We ran r2SCAN on Tc₂WV (Fm3̄m) and found that its density is 12.40 g cm⁻³, its E_compound − E_competing phases is 0 meV atom⁻¹, its cohesive energy per atom is 6.52 eV per atom and its D(EF) is 0.83 per eV per atom.

We ran r²SCAN+rVV10 on CuPS (P61) and found that its calculated VBM–CBM gap is 0.57 eV.

When Cs3In10Sb7 (Cc) is calculated with r²SCAN+rVV10, the magnetic moment per atom is 0.00 μB/atom.

We ran HSE06 on Cu₄Si₅S₈ (I4̄) and found that its E_f is -0.50 eV per atom.

When Ga₃Ir₃P₄ (Im3̄m) is calculated with r2SCAN, the density is 9.93 g cm⁻³, the E_compound − E_competing phases is 254 meV atom⁻¹, the cohesive energy per atom is 4.76 eV per atom and the D(EF) is 0.17 per eV per atom.

We ran r2SCAN on AuOCl (R3̄) and found that its density is 7.08 g cm⁻³, its E_compound − E_competing phases is -29 meV atom⁻¹ and its cohesive energy per atom is 2.81 eV per atom.

When hexagonal Li2O2 (P63/mmc) is calculated with r2SCAN, the average volume per atom is 8.0 Å³ per atom. In the lab, Li2O2 (P63/mmc) shows a volume of 8.47 Å³/atom (diffraction).

When Mg7AlTi16O32 (P-43m) is calculated with r2SCAN, the E_f is -3.11 eV per atom.

When Mn₄NiO₅ (R3̄m) is calculated with r²SCAN+U, the average volume per atom is 10.6 Å³ per atom.

We ran r2SCAN on AlGaSc₂ (Fm3̄m) (spin-orbit: if heavy) and found that its ρ(300 K) for 8 nm × 8 nm wire (r2SCAN, SOC-corrected where applicable) is 43.1 micro-ohm cm.

We ran r2SCAN on ErSiS (P3m1) and found that its E_f is -1.41 eV per atom.

We ran HSE06 on Co₂MgO₄ (Fd3̄m) and found that its calculated lowest direct bandgap is 4.17 eV.